DFT results

| compound | symmetry | system | theory | result | observed |
|---|---|---|---|---|---|
| hexagonal LiO | - | (11-20) plane strained biaxially by +1.5% | AM05 | cell volume per atom 8.4 Å³/atom | unstrained LiO (P63/mmc): volume 8.37 Å³/atom (diffraction) |
| Ti2TaNbC4 | P4/mmm | - | DFT-PBE | formation energy from the elements -0.81 eV atom⁻¹ | - |
| rock-salt LaP | Fm-3m | 4 GPa | PBE+rVV10L | cell volume per atom 26.0 Å³/atom | LaP (Fm-3m) at ambient pressure: volume 27.34 Å³/atom (diffraction) |
| trigonal NbVCN | P3m1 | - | DFT-r2SCAN | cell volume per atom 9.8 Å³/atom | - |